Computed values

PBE gives a 2D form of SnBiSbTe4 an ionization potential of 5.0 eV.
r2SCAN gives the (100) surface of TiWO5 [Pmn2_1] (9.5 Å thick film) an ionization potential of 6.9 eV.
LDA predicts that the (10-10) surface of MgSn2Br6 [P-31m] (6.1 Å film) has an ionization potential of 6.2 eV.
PBE0@PBE predicts that a sheet of BiSbSe2Te has an ionization potential of 6.1 eV.
PBE+D3 predicts that the (11-20) surface of Ge3Si [R3m] (7.9 Å film, hydrogen-capped) has an ionization potential of 4.4 eV.
PBE predicts that the (110) surface of anatase-type zirconium(IV) oxide (8.5 Å thick film) has an ionization potential of 6.3 eV.
r2SCAN gives the (001) surface of diindium trioxide (In2O3) [C2/c] (5.3 Å thick film) an ionization potential of 7.0 eV. Measurements on In2O3 (Ia-3) find an ionisation energy of 8.15 eV.
r2SCAN predicts that the (110) surface of zinc-blende GaN [F-43m] (4.9 Å film) has an ionization potential of 5.7 eV. Measurements on GaN (P63mc) find an ionisation energy of 7.5 eV (p-type; sum of electron affinity and band gap).
HSEsol predicts that a slab cut parallel to the (0001) plane of magnesium metastannate (MgSnO3) (thickness t ≈ 10 Å) has an ionization potential of 7.4 eV.
HSE06 predicts that the (11-20) surface of Li4SSe [R-3m] (10.4 Å thick film) has an ionization potential of 5.9 eV.
HSE06+D3(BJ) predicts that a sheet of Al4Te2SeS has an ionization potential of 6.1 eV.
WC gives the (110) surface of zinc-blende SnC [F-43m] (7.2 Å film, hydrogen-capped) an ionization potential of 4.5 eV.
PBEsol predicts that a 2D form of CrBr2Cl has an ionization potential of 6.2 eV.
HSE06 predicts that a 2D form of ScBiSb2Te6 [Cm] (3 layers thick) (remark: doubtful) has an ionization potential of 5.8 eV.
HSE06@PBE gives a sheet of orthorhombic Sb2Se3 [Pnma] (2 layers) an ionization potential of 5.3 eV. As measured, Sb2Se3 (orthorhombic, Pbnm setting, Pnma) has an ionisation energy of 5.13 eV ((100) face, XPS valence band edge and secondary electron cut-off).
AM05 gives the (11-20) surface of In2GaSb3 [P3m1] (4.5 Å thick film) an ionization potential of 4.7 eV.